Calculated properties

monoclinic Sc6Bi2PS3 [C2/m, #12] by LDA -> volume per atom 19.5 Å³/atom
rhombohedral CdPb2As2 [R-3m, #166] by HSE06 (remark: doubtful: it includes the strain energy of another functional's geometry) -> formation energy -0.04 eV per atom
Cs2PdH6 [Fm-3m] by r2SCAN -> hole effective mass (harmonic mean over directions) 2.084 m_e
langasite-type Ca3Al3Si2TaO14 by PBEsol (remark: doubtful) -> hole effective mass (harmonic mean over directions) 2.916 m_e
tetragonal Au2MgZn [P4/mmm, #123], using the Au2AgZn cell parameters by LAK -> density of states within about 0.2 eV of the Fermi energy 0.241 states/eV per atom
beta-PbO2 [P42/mnm, #136], (110) plane strained biaxially by +1.5% by PET-MAD-S 1.6+D3(BJ) (machine-learned potential) -> lowest zone-center optical phonon frequency (negative if imaginary) 74.55 cm^-1
VFeCoGa [F-43m], +1.6% biaxial strain in the (001) plane, other dimensions held by LDA -> density of states within about 0.2 eV of the Fermi energy 0.991 states/eV per atom, average v_F 1.369 10⁵ m/s, near-E_F spin polarization 60.60 %, largest single-site spin moment (m_max) 0.498 μB
rhombohedral NaAu2AlF6 [R-3, #148] by HSE06 -> calculated min. direct gap 2.747 eV
rhombohedral Pd3Se2 [R32, #155], pressure: 2.5 GPa by r2SCAN (remark: without LO-TO splitting) -> highest-frequency Γ mode without LO–TO splitting 223 cm^-1
monoclinic AlGa2SbO7 [Cm, #8] by r2SCAN+D3(BJ) -> hole effective mass (harmonic mean over directions) 3.540 m_e
tetragonal Lu2NBi [P4/nmm, #129] by PBEsol -> second-order elastic constant C44 20.99 GPa, polycrystalline Poisson's ratio ν (Hill average) 0.356
3R-WSe2, (0001) plane strained biaxially by +1% by vdW-DF2 -> volume per atom 23.8 Å³/atom; vs experimental value: unstrained WSe2 (P63/mmc): volume = 20.15 Å³/atom (diffraction)